Calculated properties

[PBEsol + spin-orbit coupling] tetragonal Pd5SiSn in No. 123: Drude plasma frequency in the a direction = 3.2 eV, plasma energy along the c axis = 3.5 eV
[r²SCAN] hexagonal Cu9LaMg2 in No. 194: plasma frequency = 3.9 eV, r.m.s. band velocity at the Fermi level = 0.44 ×10⁶ m/s, total density of states at EF (spin up + spin down) = 0.43 per eV per atom, EPC constant λ = 0.33, λtr = 0.32, phonon energy at which the cumulative transport electron-phonon coupling reaches half its total = 14 meV
[r²SCAN] TiRhSi in Pnma: Drude plasma frequency in the a direction = 2.3 eV, b-axis plasma energy = 2.8 eV, plasma energy along the c axis = 3.1 eV
[r²SCAN] Heusler MgPd2Sb: plasma frequency = 5.8 eV, r.m.s. band velocity at the Fermi level = 0.86 ×10⁶ m/s, total density of states at EF (spin up + spin down) = 0.30 per eV per atom, EPC constant λ = 0.80, λtr = 0.95, phonon energy at which the cumulative transport electron-phonon coupling reaches half its total = 5.9 meV [measured: electron–phonon coupling constant 0.53 (polycrystal, by McMillan's formula, inverted McMillan formula)]
[r²SCAN] hexagonal AuHoIn in No. 189: plasma frequency = 3.5 eV, r.m.s. band velocity at the Fermi level = 0.58 ×10⁶ m/s, total density of states at EF (spin up + spin down) = 0.31 per eV per atom, EPC constant λ = 0.31, λtr = 0.42, phonon energy at which the cumulative transport electron-phonon coupling reaches half its total = 7.3 meV
[r²SCAN] Sc2Ir5P2 in P4/mmm: plasma frequency = 3.4 eV, r.m.s. band velocity at the Fermi level = 0.46 ×10⁶ m/s, total density of states at EF (spin up + spin down) = 0.31 per eV per atom, EPC constant λ = 0.24, λtr = 0.24, phonon energy at which the cumulative transport electron-phonon coupling reaches half its total = 16 meV
[r²SCAN] hexagonal DyInMg in No. 189: plasma frequency = 1.8 eV, r.m.s. band velocity at the Fermi level = 0.49 ×10⁶ m/s, total density of states at EF (spin up + spin down) = 0.13 per eV per atom, EPC constant λ = 0.09, λtr = 0.10, phonon energy at which the cumulative transport electron-phonon coupling reaches half its total = 12 meV
[r²SCAN] orthorhombic AuCa in No. 63: Drude plasma frequency in the a direction = 4.1 eV, b-axis plasma energy = 4.4 eV, plasma energy along the c axis = 6.0 eV
[PBEsol] tetragonal Co5Ni4 in No. 139: plasma frequency of the majority-spin carriers = 5.3 eV, N(EF) for majority spin = 0.16 per eV per atom, electron-phonon coupling strength in the majority-spin channel = 0.062, λtr (majority spin) = 0.059, plasma frequency of the minority-spin carriers = 2.7 eV, minority-spin density of states at the Fermi level = 0.94 per eV per atom
[r²SCAN] Pd3Te4 in Fd-3m: plasma frequency = 3.6 eV, r.m.s. band velocity at the Fermi level = 0.46 ×10⁶ m/s, total density of states at EF (spin up + spin down) = 0.60 per eV per atom, EPC constant λ = 0.45, λtr = 0.45, phonon energy at which the cumulative transport electron-phonon coupling reaches half its total = 11 meV
[r²SCAN] Y2AgIn in Fm-3m: plasma frequency = 2.9 eV, r.m.s. band velocity at the Fermi level = 0.37 ×10⁶ m/s, total density of states at EF (spin up + spin down) = 0.62 per eV per atom, EPC constant λ = 0.38, λtr = 0.41, phonon energy at which the cumulative transport electron-phonon coupling reaches half its total = 5.9 meV
[r²SCAN] orthorhombic GaNi2Y2 in No. 71: plasma frequency = 3.9 eV, r.m.s. band velocity at the Fermi level = 0.44 ×10⁶ m/s, total density of states at EF (spin up + spin down) = 0.56 per eV per atom, EPC constant λ = 0.39, λtr = 0.40, phonon energy at which the cumulative transport electron-phonon coupling reaches half its total = 15 meV